DFT results

InAl5N5Sb (P3m1), -2% biaxial strain in the (0001) plane / PBEsol / atomic volume 13.2 Å^3/atom
α-tantalum / rSCAN / atomic volume 18.0 Å^3/atom [observed: volume 18.06 Å³/atom (diffraction)]
CoAg (P-6m2, #187) / PBEsol / atomic volume 13.8 Å^3/atom
GaAl5N3P3 (Cm, #8), +0.5% biaxial strain in the (001) plane / PBEsol / atomic volume 14.9 Å^3/atom